Simulation summary

At the r2SCAN meta-GGA level, Mo2VSi6 (C222) shows an electron-phonon resistivity at 300 K of 37 μΩ cm.
At the DFT (PBEsol) level, Ga3NAs2 (P3m1) (-1.2% biaxial strain in the (10-10) plane) shows a lowest optical phonon frequency at Γ (imaginary shown as negative) of 50.52 cm⁻¹.
According to DFT (PBEsol), rock salt PbSe (Fm-3m) ([001]–[110] shear strain: +1.8%) has an E(ε) − E(0) of 0.501 meV/atom and a shear stress of 0.316 GPa.
At the WC level, ordered Hf0.5Zr0.5RhAs (P-4m2) shows a calculated min. direct gap of 0.793 eV.
At the DFT-LDA level, Y2AlSi2 (Immm) shows a mean density of states in a window of roughly ±0.2 eV centred on E_F of 0.476 states/eV per atom.
At the DFT (PBEsol) level, SiO2 (P6322) ([11-20]–[1-100] shear strain: +3.38%) shows an ε_s of 4. Experiment gives unstrained SiO2 (amorphous) a static permittivity of 3.9 (298 K).
According to r2SCAN meta-GGA, BaMgZrSe4 (P4/nbm) (+1.6% biaxial strain in the (001) plane) (remark: without LO-TO splitting) has a maximum zone-center phonon frequency (no LO-TO splitting) of 338 cm⁻¹.
According to HSE06 hybrid DFT, Nb3Ru (P4/mmm) has a calculated E_gap of 0.0 eV.
According to HSE06 hybrid DFT, α-Li2O (+1% uniaxial deformation along [001], cell otherwise fixed) has a calculated E_gap of 6.6 eV. Measurements on unstrained Li2O (Fm-3m) find a band gap of 8.0 eV.
At the PET-MAD-S 1.6+D3(BJ) (machine-learned potential) level, AtI3 (Cmc21) shows a volume of 46 Å3/atom.
According to HSEsol, TiCr2 (Fd-3m) (under biaxial strain of -3% in the (001) plane) has a lowest optical phonon frequency at Γ (imaginary shown as negative) of 244.5 cm⁻¹.
At the AM05 level, Y2PtO2 (I4/mmm) shows a volume of 17 Å3/atom.
At the SevenNet-l3i5 (machine-learned potential) level, SnPbCd2SeTe3 (Pm) shows an E_form of -0.4 eV per atom.
According to MACE-MPA-0 (machine-learned potential), NbPdGe (P-62m) (remark: without LO-TO splitting) has a maximum zone-center phonon frequency (no LO-TO splitting) of 231 cm⁻¹.
According to HSE06 hybrid DFT, Cu3InAl2 (P4/mmm) has a lowest optical phonon frequency at Γ (imaginary shown as negative) of 65.89 cm⁻¹.
At the PET-OMat-S (machine-learned potential) level, Ag2Rh5 (I4/mmm) ([001] axis strained uniaxially by +1%) (remark: without LO-TO splitting) shows a maximum zone-center phonon frequency (no LO-TO splitting) of 219 cm⁻¹.